First-principles data

When PbZnSSe (P3m1) (lattice fixed to that of CdZnSSe) is calculated with vdW-DF2 (remark: without LO-TO splitting), the ω_max(Γ) is 346 cm^-1.
When Pb2ZrSnO6 (I4/m) is calculated with SevenNet-0 (machine-learned potential) (remark: without LO-TO splitting), the ω_max(Γ) is 729 cm^-1.
We ran MACE-MPA-0 (machine-learned potential) on Cu2CN2 (I4/mmm) (biaxially strained by -2.25% in the (100) plane) (remark: without LO-TO splitting) and found that its ω_max(Γ) is 1933 cm^-1.
As measured, NaI (Fm-3m) has a highest zone-centre phonon of 115 cm⁻¹ (film, far-infrared transmission). We ran DFT (PBEsol) on B1 sodium iodide (biaxially strained by -1.2% in the (001) plane) (remark: without LO-TO splitting) and found that its ω_max(Γ) is 134 cm^-1.
When O3-NaScO2 (biaxially strained by +4.5% in the (0001) plane) is calculated with DFT (PBEsol) (remark: without LO-TO splitting), the ω_max(Γ) is 487 cm^-1.
We ran DFT (PBEsol) on SnZr2O6 (C2) (remark: without LO-TO splitting) and found that its ω_max(Γ) is 912 cm^-1.
When KLiCrCl6 (F-43m) is calculated with SevenNet-l3i5 (machine-learned potential) (remark: without LO-TO splitting), the ω_max(Γ) is 334 cm^-1.
We ran r2SCAN meta-GGA on Sc2GaN3 (I4/mmm) (remark: without LO-TO splitting) and found that its ω_max(Γ) is 674 cm^-1.
We ran GFN1-xTB (tight binding) on SnSi3Ge4 (Amm2) (-3% biaxial strain in the (001) plane) (remark: without LO-TO splitting) and found that its ω_max(Γ) is 355 cm^-1.
In the lab, BaS (Fm-3m) shows a highest zone-centre phonon of 150 cm⁻¹ (infrared reflection TO mode). When BaS (P63/mmc) is calculated with DFT (PBE) (remark: without LO-TO splitting), the ω_max(Γ) is 236 cm^-1.
We ran DFT-LDA on ordered Si0.5Ge0.25Sn0.25 (Pmm2) (shear strain of +4.5% between the [100] and [001] directions) (remark: without LO-TO splitting) and found that its ω_max(Γ) is 455 cm^-1.
When MoSiC2 (P3m1) (+1.6% biaxial strain in the (0001) plane) is calculated with DFT (PBE) (remark: without LO-TO splitting), the ω_max(Γ) is 737 cm^-1.